Simulation summary

crystal; symmetry; method; result; measured
Ag3SiS4; Pmn21; r²SCAN; "elastic constant (C11) 64.3 GPa; elastic constant (C12) 40.3 GPa; elastic constant (C13) 56.9 GPa; elastic constant (C22) 65.2 GPa; elastic constant (C23) 62.5 GPa; elastic constant (C33) 107 GPa"; -
triclinic Ba3Fe3N5; P-1; r²SCAN; "bulk over shear modulus 2.23; longitudinal sound speed 4.56 km/s; transverse sound speed 2.42 km/s; mean sound speed 2.70 km/s; Debye temperature 313 K; minimum lattice thermal conductivity 0.79 W/(m K)"; -
orthorhombic CrRb2Se3; Cmcm; r2SCAN+rVV10; "plasma frequency 1.05 eV; rms Fermi velocity 1.89 ×10⁵ m/s; resistivity times mean free path 90.4 ×10⁻¹⁶ Ω m²; lowest plasma frequency 0.68 eV; highest plasma frequency 1.44 eV; resistivity times mean free path along best axis 51.7 ×10⁻¹⁶ Ω m²"; -
orthorhombic Mn5MoV6; Immm; r²SCAN; net moment 0.10 μB/atom; -
trigonal O6V2Zn; P-31m; r²SCAN; "shear modulus 71.7 GPa; Young's modulus 188 GPa; Poisson ratio 0.31; density 4.87 g/cm³; hydrostatic bulk modulus 156 GPa; universal anisotropy index 0.77"; "O6V2Zn (C2): density 4.38 g/cm³ (single crystal, X-ray density); O6V2Zn (monoclinic ambient phase, C2/m): bulk modulus 129 GPa (300 K, high-pressure synchrotron powder XRD)"
K2InTiBr6; P-1; r2SCAN+U+rVV10; "energy above hull 39 meV/atom; density 3.60 g/cm³"; -
trigonal Mg2Pd3Sb; P-3m1; r²SCAN; energy of formation -0.65 eV/atom; -
monoclinic Be2Br6Mg; C2/c; r2SCAN+rVV10; energy of formation -1.28 eV/atom; -
tetragonal InLaPd6; P4/mmm; r²SCAN; resistivity times mean free path along worst axis 26.2 ×10⁻¹⁶ Ω m²; -
orthorhombic Pb5Cu2(CO3)(SO4)3(OH)6; Pmn21; r2SCAN+rVV10; sizes of spin moments (with spin-orbit coupling, Cu) 0.69 μB; -
rhombohedral Ca2GePd6; R-3m; r²SCAN; "width of hyperbolic range 0.00 eV; mean interband ε2 from 800 to 2500 nm 27"; -
orthorhombic HgInPuSb; Pmmm; r2SCAN+rVV10; net moment 0.00 μB/atom; -